[LDA] monoclinic TaNbO5 [#6], +2% uniaxial strain along [001], other dimensions held (remark: doubtful): direction-averaged hole mass mh (harmonic mean) = 2.027 m_0
[revPBE] V6OsGe [Pm-3], +1.5% uniaxial strain along [110]: mean density of states in a window of roughly ±0.2 eV centred on EF = 0.861 states/eV per atom
[r²SCAN] orthorhombic Cu2CdSnTe2S2 [#42], +2% biaxial strain in the (001) plane: mean atomic volume = 26 Å^3/atom
[PBE+D3(BJ)] trigonal TaSSe [#156], on the lattice of HfSSe: lowest optical phonon frequency at Γ (imaginary shown as negative) = 102.1 1/cm
[PET-MAD-S 1.6 (machine-learned potential)] orthorhombic PtMoS4 [#74]: G_Hill = 26.42 GPa, Young's modulus (Voigt–Reuss–Hill average) = 68.52 GPa, Voigt-Reuss-Hill Poisson ratio ν_VRH = 0.297, longitudinal acoustic velocity (polycrystalline average) = 3.923 km/s, transverse acoustic velocity vT in polycrystalline form = 2.109 km/s, Debye temperature (elastic) = 260.3 K
[GGA-PBE] rhombohedral MnCoSn2O6 [#146], +3% biaxial strain in the (0001) plane, other dimensions held (remark: not the ground state): ⟨dNN⟩ = 2.121 Å, shortest center-to-vertex distance in the O coordination polyhedron = 2.114 Å, maximum distance from O to its first-shell neighbors = 2.423 Å
[GGA-PBE] Ti3Nb [Amm2]: mean density of states in a window of roughly ±0.2 eV centred on EF = 1.573 states/eV per atom, average band velocity magnitude at EF = 2.656 10⁵ m/s, total energy with respect to the Pm-3m structure = -34.26 meV/atom
[MACE-MPA-0 (machine-learned potential)] WC-type TaC [#187]: elastic modulus C44 = 39.76 GPa, Voigt-Reuss-Hill Poisson ratio ν_VRH = 0.366, longitudinal acoustic velocity (polycrystalline average) = 5.513 km/s, transverse acoustic velocity vT in polycrystalline form = 2.536 km/s, Debye temperature (elastic) = 375.7 K; vs expt.: TaC (NaCl type, Fm-3m): Debye temperature 616 K (calorimetric); TaC (face centered cubic, Fm-3m): Poisson's ratio 0.24
[r²SCAN] cubic Cs2MoCdF6 [#225]: net magnetization = 0.4 μB per atom
[LDA] tetragonal Pb2NbTiO6 [#123], +1.2% biaxial strain in the (110) plane: theoretical band-gap energy = 0.0 eV
[optB88-vdW] monoclinic NiV2S4 [#12], +3.38% shear strain between [100] and [010]: mean density of states in a window of roughly ±0.2 eV centred on EF = 0.758 states/eV per atom, elastic strain energy = 2.301 meV/atom, shear stress τ = 1.448 GPa
[GGA-PBEsol] hexagonal AgCl [#186] (remark: without LO-TO splitting): top zone-centre optical mode = 211 1/cm; vs expt.: AgCl (Fm-3m): highest zone-centre phonon 105 cm⁻¹ (290 K, far-infrared reflection)